Calculated properties

Within r2SCAN, Tm$_2$SnS$_5$ in Imm2 (remark: 4f moments left out) is found to have a net magnetic moment μ of 0.0 μB per atom.
Within r2SCAN, at 300 K with vibrations, LiTb$_4$Ga$_6$Al$_6$ in Im$\bar{3}$m is found to have a V(300 K) from r2SCAN with phonon contributions of 19.15 A^3/atom.
Ta$_2$Zn$_3$Al$_{14}$Si in R$\bar{3}$m was studied in r2SCAN, where its bulk modulus equals 109 GPa.
Cs$_2$ZnSnTe$_4$ in Fddd was studied in HSE06, where its calculated direct gap E$_g$^dir equals 1.81 eV and its calculated band-gap energy (incl. SOC) equals 1.59 eV.
Within HSE06, TiWO$_5$ in P$\bar{1}$ is found to have an optical dielectric constant of 5.34, a lowest zone-center optical phonon frequency of 87 cm-1 and a frequency of the highest optical mode at the Γ point (LO–TO splitting included) of 1028 cm-1.
The (10-11) surface of Ta4C3 in R3m was studied in r2SCAN, where its surface energy equals 2.7 J/m^2.
Within r2SCAN+rVV10, ordered K$_{0.5}$Na$_{0.5}$MgHF$_2$ in P4/mmm is found to have a formation enthalpy of -2.5 eV/atom.
The (11$\bar{2}$4) surface plane of SnTe (tin telluride) in P6$_3$mc was studied in r2SCAN+rVV10, where its surface energy equals 0.4 J/m^2.
GaV$_2$O$_4$ in I4$_1$/amd was studied in r2SCAN, where its shear modulus equals 76 GPa and its elastic modulus equals 203 GPa.
As measured, RbAuS (Cmcm) has a volume of 29.63 Å³/atom (diffraction). RbAuS in Cmcm was studied in r2SCAN, where its atomic volume equals 31 A^3/atom.
Within r2SCAN, AgCuGa$_2$O$_4$ in P$\bar{6}$m2 is found to have a r2SCAN Boltzmann-transport lattice thermal conductivity κ$_l$ along the best-conducting direction at 300 K of 27.91 W m⁻¹ K⁻¹ and a ratio of polycrystalline to single-crystal lattice thermal conductivity for 50 nm grains at 300 K in r2SCAN of 46 %.
Within r2SCAN+rVV10, CsLaCd$_2$Te$_2$S$_2$ in R$\bar{3}$m is found to have a net magnetic moment μ of 0.0 μB per atom.
In experiments on BiOCl (tetragonal, P4/nmm), the formation enthalpy is -366.9 kJ/mol, or -1.268 eV/atom (298 K). Within r2SCAN+rVV10, BiOCl (bismuth oxychloride) in R$\bar{3}$m is found to have a formation enthalpy of -1.3 eV/atom.
Sc$_4$Rh$_3$Ir (101) in I4/mmm was studied in r2SCAN, where its surface energy equals 2.0 J/m^2.
Within r2SCAN, the (001) surface plane of Ca$_2$GeO$_4$ (calcium orthogermanate) in Pbca is found to have a surface energy of 0.9 J/m^2.
YTc$_2$ in C2/c was studied in r2SCAN, where its formation enthalpy equals -0.1 eV/atom.
Cu$_2$MnTi$_2$O$_8$ in Pmn2$_1$ was studied in r2SCAN+U, where its calculated direct gap E$_g$^dir equals 1.24 eV.
ordered CsTa0.4Nb0.6O2F2 in Cm was studied in an optimally tuned hybrid with spin-orbit coupling, where its calculated band gap equals 5.5 eV.
W$_2$SiSe$_4$S$_2$ in P$\bar{3}$m1 was studied in r2SCAN+rVV10, where its bulk modulus equals 50 GPa.
Gd$_3$PS$_3$ in Pm$\bar{3}$m (temperature: 300) was studied in Boltzmann equation in r2SCAN, where its mean relative spectral width of the phonon modes at 300 K from Boltzmann transport theory at the r²SCAN level equals 2.49 % and its Wigner coherence term as a fraction of the total lattice thermal conductivity at 300 K (r2SCAN, Boltzmann transport) equals 2.49 %.
PdGeSe in P213 was studied in r2SCAN+rVV10, where its net magnetic moment μ equals 0.0 μB per atom.
Mg$_2$Ir$_3$Sb in P$\bar{3}$m1 was studied in r2SCAN, where its calculated density equals 13.42 g cm⁻³, its decomposition energy (negative if stable) equals 52 meV per atom and its electronic DOS g(E$_F$) equals 0.32 per eV per atom.
Within r2SCANh, ordered ZnI$_{2.5}$Cl$_{0.5}$ in C2/c is found to have a formation enthalpy of -0.7 eV/atom.
Within r2SCAN, Sr$_9$O$_7$ in P$\bar{6}$m2 (spin-orbit: if heavy) is found to have a r2SCAN square-wire resistivity ρ (w = 8 nm, T = 300 K, any SOC correction included) of 83.4 uOhm cm.
MgV$_2$O$_5$ in Cmcm was studied in r2SCAN+U, where its shear modulus equals 42 GPa and its elastic modulus equals 111 GPa.
CaNi$_8$F$_{24}$ in R32 (wavelength: 555, thickness: 200) was studied in r2SCAN, where its a* (CIE 1976 L*a*b*) equals 35, its colour coordinate b* equals 2, its chroma √(a*² + b*²) equals 35, its fraction of incident solar radiation absorbed by a flat surface equals 67 %, its visible light transmittance of a film 200 nm thick equals 13 % and its spectral width of the hyperbolic region equals 0.00 eV.
Within PBEsol, TaGe2 in P6222 is found to have a formation enthalpy of -0.3 eV/atom.
MoO$_3$ (molybdenum trioxide) in P$\bar{1}$ (wavelength: 355, thickness: 2000, diameter: 50, bias: 3, gap: HSE06, bands: semilocal) was studied in a photodiode's simulation (drift-diffusion, with HSE06's gap and AMSET on r2SCAN's bands), where its bandwidth (BW) as a photodiode equals 1.67 GHz, its QE (λ = 355 nm) equals 94 %, its efficiency-bandwidth product equals 1.58 GHz and its saturation photocurrent density equals 514.6 A/cm².
LiCuO$_2$ in C2/m (temperature: 300, mass of: Li, mass: 23.0) was studied in Boltzmann equation in r2SCAN+U, with Li's mass set to 23, where its coherence fraction κ$_C$/κ$_L$ at 300 K (r2SCAN+U, BTE, one element's mass changed) equals 2.92 %, its four-phonon scattering fraction for heat-carrying phonons at 300 K (BTE, r2SCAN+U, one element's mass changed) equals 25.3 %, its mean free path Λ$_{50}$ at which the normalised cumulative κ$_{lat}$ reaches 0.5 (r²SCAN+U BTE, one element's mass modified, T = 300 K) equals 10.5 nm, its r²SCAN+U phonon BTE thermal conductivity in the a direction at 300 K with a modified mass for one atomic species equals 4.21 W m⁻¹ K⁻¹, its κ$_{lat}$,b(300 K) from r²SCAN+U BTE calculations with the mass of one atomic species changed equals 22.97 W m⁻¹ K⁻¹ and its κ$_L$ along c at 300 K (r2SCAN+U BTE, modified mass for one element) equals 4.80 W m⁻¹ K⁻¹.
Within r2SCAN, ZnGeTeO$_6$ in P312 is found to have a calculated direct gap E$_g$^dir of 2.92 eV.
Pr$_4$Zn$_3$Si$_5$ in P$\bar{6}$m2 was studied in r2SCAN, where its shear modulus equals 69.3 GPa and its elastic modulus equals 165 GPa.
Within r2SCAN+U, Cs$_{12}$Cu$_5$V$_6$O$_{24}$ in C2/m is found to have a calculated density of 3.96 g cm⁻³ and a decomposition energy (negative if stable) of 42 meV per atom.